With DFT-PBEsol, we obtain for tetragonal Nb2AgCu (P4mm) a min. optical phonon freq. at Γ (imag. as negative) of 123.1 cm⁻¹.
With DFT-PBEsol, we obtain for monoclinic ordered Ga0.25Al0.75P0.25As0.75 (Pm) a mass per unit volume of 3.797 g/cc, a mean nearest-neighbour distance of 2.413 angstrom, a lattice parameter along the a axis of 6.522 angstrom, a unit-cell edge length b of 3.968 angstrom, a lattice constant c of 6.866 angstrom and an angle between the a and c axes of the conventional cell of 90.02 degrees.
With r²SCAN+rVV10, we obtain for rhombohedral ordered La2S1.5Te1.5 (R3m) a heat of formation of -2.01 eV/atom.
With PET-OMat-S (machine-learned potential), we obtain for Sn2GePb (Pm) (remark: without LO-TO splitting) a highest Γ-point phonon frequency of 197 cm⁻¹.
With RPBE, we obtain for rhombohedral TaMoC2 (R-3m) (at 9 GPa) a cell volume per atom of 10.7 A^3/atom.
With DFT-PBEsol, we obtain for orthorhombic Mg2LuB6 (Cmmm) a heat of formation of -0.34 eV/atom.
Calculations on hexagonal Al3P3N8 (P-6) with DFT-PBEsol yield a calculated band-gap energy of 0.33 eV.
Calculations on HfGeSi4N8 (I-4) (-4.5% biaxial strain in the (001) plane) with GLLB-SC yield a calculated Eg (direct) of 4.217 eV.
With DFT-r2SCAN, we obtain for hexagonal SiP2O7 (P6_3/m) a directionally averaged hole effective mass (harmonic mean) of 1.868 m₀.
Calculations on monoclinic RuNiSi2 (P2_1) with SevenNet-l3i5 (machine-learned potential) yield a K0 of 214 GPa.
Calculations on orthorhombic ZnSiO3 (Imm2) ((100) biaxial strain, ε = +2.4%) with rigid-ion Morse (force field) yield an E(ε) − E(0) of 10.94 meV atom⁻¹ and an average of the two in-plane principal stresses (tension taken as positive) of 7.586 GPa.
Calculations on In2Ga3N5 (R3m) (+2% biaxial strain in the (0001) plane, other dimensions held) with DFT-PBEsol yield an E(ε) − E(0) of 11.40 meV atom⁻¹ and an average of the two in-plane principal stresses (tension taken as positive) of 6.866 GPa.
Calculations on hexagonal TaMo3As4 (P-6m2) (+1% axial strain in the [0001] direction) with DFT-PBE yield a cell volume per atom of 16.7 A^3/atom.
With DFT-r2SCAN, we obtain for trigonal MnFe2 (P-3m1) a cell volume per atom of 10.1 A^3/atom.
Calculations on a sheet of As2Se3 (+1.6% uniaxial strain along a shortest lattice vector, other dimensions held) with HSE06@PBE yield an ionization potential of 5.69 eV.
With DFT-PBE, we obtain for monoclinic ordered AlTa0.5Nb0.5O4 (Cm) ((010) biaxial strain, ε = +1%) an E(ε) − E(0) of 2.392 meV atom⁻¹ and an average of the two in-plane principal stresses (tension taken as positive) of 3.349 GPa.
With SevenNet-0 (machine-learned potential), we obtain for rhombohedral KYS2 (R-3m) a cell volume per atom of 26.4 A^3/atom. In the lab, KYS2 (R-3m) shows a volume of 25.54 Å³/atom (293 K, diffraction).
Calculations on hexagonal CdS (P6_3mc) with HSE06@PBE yield a calculated band-gap energy of 2.05 eV. In the lab, CdS (zincblende, F-43m) shows a band gap of 2.4 eV (300 K, direct).
With PBE+D3(BJ), we obtain for HfPtS4 (C2/m) a directionally averaged hole effective mass (harmonic mean) of 0.870 m₀.
Calculations on hexagonal CdHg2 (P6/mmm) with CHGNet 0.3.0 (machine-learned potential) yield a cell volume per atom of 25.2 A^3/atom.
With PBE+U, we obtain for tetragonal Pb3CrO4F (I4/mcm) a cell volume per atom of 15.9 A^3/atom.
Calculations on monoclinic ordered Mg0.5Zn0.5Se0.25Te0.75 (Pm) ((001) biaxial strain, ε = +3%) with PBE+D3 yield an effective mass of electrons of 0.11 m₀.
With WC, we obtain for a sheet of GeTe (remark: doubtful: the gap is so narrow that the bands may be crossed or inverted) a calculated band-gap energy of 0.11 eV.
Calculations on tetragonal KBiF6 (P4_2/mcm) with DFT-PBEsol yield a lattice parameter along the a axis of 5.406 angstrom, a lattice constant c of 9.767 angstrom, a mass per unit volume of 4.213 g/cc and a mean nearest-neighbour distance of 2.090 angstrom.